Computed values

Crystal & Space group & Method & Result & measured \\
\hline
CsCl-type ScIr & - & r2SCAN & crystal density 11.89 g/cm^3; cohesion energy 6.70 eV/atom; density of states at the Fermi level 0.19 per eV per atom & - \\
tetragonal EuRhSi (europium rhodium silicide) & I4$_{1}$md & r2SCAN & crystal density 7.48 g/cm^3; cohesion energy 4.90 eV/atom; density of states at the Fermi level 1.21 per eV per atom & - \\
monoclinic CsTl$_{4}$F$_{5}$ (cesium thallium fluoride) & P2$_{1}$/m & r2SCAN & magnetic moment per atom 0.0 Bohr magnetons per atom & - \\
orthorhombic intermetallic SrPd$_{2}$AuAl$_{2}$ & Cmmm & r2SCAN & crystal density 7.97 g/cm^3; density of states at the Fermi level 0.433 per eV per atom & - \\
beta-zirconium nitride chloride & - & HSE06 & theoretical band gap 2.7 eV & band gap 2.5 eV \\
Na2Li2SrP2 & R-3m & r2SCAN & average volume per atom 21 Å³/atom & - \\
rhombohedral intermetallic Co$_{8}$Al & R$\bar{3}$ & r2SCAN & site magnetic moment (max.) 1.98 μ_B; saturation magnetic polarisation J$_{s}$ 1.70 T; absolute spin polarisation at the Fermi level 69 %; FM stabilisation energy against the most favourable competing order 210 meV per magnetic atom & - \\
hexagonal intermetallic LiSrBi & P$\bar{6}$2m & HSE06 & theoretical smallest direct gap 1.18 eV; crystal density 5.64 g/cm^3; decomposition energy (negative if stable) 26 meV atom⁻¹ & - \\
trigonal NiTeSe & P3m1 & r2SCAN+rVV10 & crystal density 7.29 g/cm^3; decomposition energy (negative if stable) 7 meV atom⁻¹; cohesion energy 3.66 eV/atom; density of states at the Fermi level 0.41 per eV per atom & NiTeSe (kitkaite, P-3m1): density 7.19 g/cm³ (calculated from cell) \\
rhombohedral PbFe$_{2}$O$_{4}$ (lead iron oxide) & R3 & r2SCAN+U & site magnetic moment (max.) 3.66 μ_B; saturation magnetic polarisation J$_{s}$ 0.00 T; FM stabilisation energy against the most favourable competing order -321 meV per magnetic atom & - \\
CsPdF3 & Pm-3m & HSE06 & site magnetic moment (max.) 1.40 μ_B; saturation magnetic polarisation J$_{s}$ 0.00 T & - \\
trigonal NaMgSc$_{3}$F$_{12}$ (sodium magnesium scandium fluoride) & P3 & r2SCAN & crystal density 3.77 g/cm^3; cohesion energy 5.46 eV/atom & - \\